Computed values

We ran PBEsol on vacancy-ordered double perovskite Rb2SnCl6 and found that its volume is 28.3 Å³/atom. In the lab, it shows a volume of 28.94 Å³/atom (diffraction).

When TiAgCuAl [P4mm] is calculated with r²SCAN, the volume is 15.0 Å³/atom.

We ran PBE+rVV10L on gamma-CuTi-type TiAg and found that its volume is 17.2 Å³/atom. Measurements on TiAg (P4/mmm) find a volume of 17.17 Å³/atom (diffraction).

When LiMg [Cmme] (2 + 2 superlattice) is calculated with PET-OMAD-S (machine-learned potential), the volume is 20.2 Å³/atom.

When Zn2Pb [Fm-3m] is calculated with PET-OMAD-S (machine-learned potential), the volume is 22.8 Å³/atom.

We ran PBE on CuAl5 [P2/m] and found that its volume is 15.6 Å³/atom.

We ran EAM (force field) on CuAl3 [I4/mmm] and found that its volume is 15.6 Å³/atom.

We ran LDA on SrCd3O4 [Pm-3m] and found that its volume is 13.3 Å³/atom.

When MgLi2In [Fm-3m] is calculated with PBEsol, the volume is 18.2 Å³/atom.

When tetragonal GeO2 is calculated with PBE, the volume is 9.9 Å³/atom. Experimentally, it has a volume of 9.23 Å³/atom (diffraction).

When B2 PdCu [Pm-3m] is calculated with MACE-MPA-0 (machine-learned potential), the volume is 13.8 Å³/atom. Measurements on PdCu (Pm-3m) find a volume of 13.34 Å³/atom (diffraction).

When HfVCSi [P4/mmm] is calculated with r²SCAN, the volume is 14.1 Å³/atom.

We ran PET-MAD-S 1.6 (machine-learned potential) on Si2P2O [Cmc21] and found that its volume is 18.6 Å³/atom.

We ran r²SCAN on rhombohedral GeTe (-3% (0001) biaxial strain) and found that its volume is 27.4 Å³/atom. When unstrained GeTe (Fm-3m) is measured, the volume is 26.81 Å³/atom (diffraction).

We ran PET-MAD-S 1.6 (machine-learned potential) on Al [Fm-3m] (+0.75% (001) biaxial strain) and found that its volume is 16.0 Å³/atom. Measurements on unstrained Al (Fm-3m) find a volume of 16.60 Å³/atom (diffraction).

When ScInN2 [P4/mmm] is calculated with PET-OMat-S (machine-learned potential), the volume is 12.3 Å³/atom.

When CdCl2 [R-3m] (-1.2% (0001) biaxial strain) is calculated with PBE+D3(BJ), the volume is 24.5 Å³/atom. Experiment gives unstrained CdCl2 (R-3m) a volume of 24.94 Å³/atom (diffraction).

We ran r²SCAN on rock salt TiN and found that its volume is 9.5 Å³/atom. Experiment gives it a volume of 9.49 Å³/atom (diffraction).

We ran PBE on In2PN [P-4m2] and found that its volume is 20.8 Å³/atom.

We ran PBEsol on Al2Ti [Immm] and found that its volume is 15.9 Å³/atom. As measured, Al2Ti (Cmmm) has a volume of 16.09 Å³/atom (diffraction).

We ran LDA on NiAs-type PtSn [P63/mmc] (at 2 GPa) and found that its volume is 19.3 Å³/atom. As measured, PtSn (P63/mmc) at ambient pressure has a volume of 19.91 Å³/atom (diffraction).

When WMoCSi [P3m1] is calculated with PBEsol, the volume is 12.3 Å³/atom.

When ZnTe [F-43m] is calculated with bond-order (force field), the volume is 27.4 Å³/atom. Experimentally, it has a volume of 28.22 Å³/atom (diffraction).

We ran r²SCAN on NiRu2Al [F-43m] and found that its volume is 12.9 Å³/atom.

When Cu2HgI4 [P-42m] is calculated with r²SCAN, the volume is 33.6 Å³/atom. Experimentally, Cu2HgI4 (P-42m) has a volume of 32.40 Å³/atom (diffraction).

When β-brass (CuZn) [Pm-3m] is calculated with SevenNet-0 (machine-learned potential), the volume is 13.0 Å³/atom. In experiments on CuZn (Pm-3m), the volume is 12.77 Å³/atom (diffraction).

We ran PET-OMAD-S (machine-learned potential) on rock salt CaTe and found that its volume is 31.1 Å³/atom. Experimentally, CaTe (Fm-3m) has a volume of 31.93 Å³/atom (diffraction).

We ran PBEsol on LaLiSi3 [I4mm] and found that its volume is 18.1 Å³/atom.

We ran LAK on InN [F-43m] and found that its volume is 16.3 Å³/atom. In the lab, InN (P63mc) shows a volume of 15.39 Å³/atom (diffraction).

When NaAlSi [P4/nmm] (+2% (001) biaxial strain) is calculated with SevenNet-0 (machine-learned potential), the volume is 21.6 Å³/atom. Experiment gives unstrained NaAlSi (P4/nmm) a volume of 21.03 Å³/atom (diffraction).

When InBP2 [P3m1] is calculated with r²SCAN, the volume is 18.1 Å³/atom.

When KF [Fm-3m] (at 5 GPa) is calculated with PET-OMAD-S (machine-learned potential), the volume is 16.6 Å³/atom. In experiments on KF (Fm-3m) at ambient pressure, the volume is 19.11 Å³/atom (diffraction).